Rb2LiVO4 (Cmc21): theory against experiment

Volume. Experiment gives 17.05 Å³/atom (diffraction). Calculations give 16.85 Å³/atom with r2SCAN, 17.86 Å³/atom with PBE+U, 17.69 Å³/atom with PBE and 16.46 Å³/atom with r²SCAN+rVV10.

Band gap. Experiment gives 3.8 eV (optical gap, at an unstated temperature, by diffuse reflectance, on a polycrystalline sample). Calculations give 4.39 eV with r2SCAN, 7.76 eV with DD-r²SCANH with spin-orbit coupling, 3.91 eV with PBE, 6.91 eV with an optimally tuned hybrid with spin-orbit coupling, 4.70 eV with mBJ, 5.63 eV with HSE06, 4.39 eV with r²SCAN+rVV10 and 6.95 eV with GW (G0W0 from r²SCAN).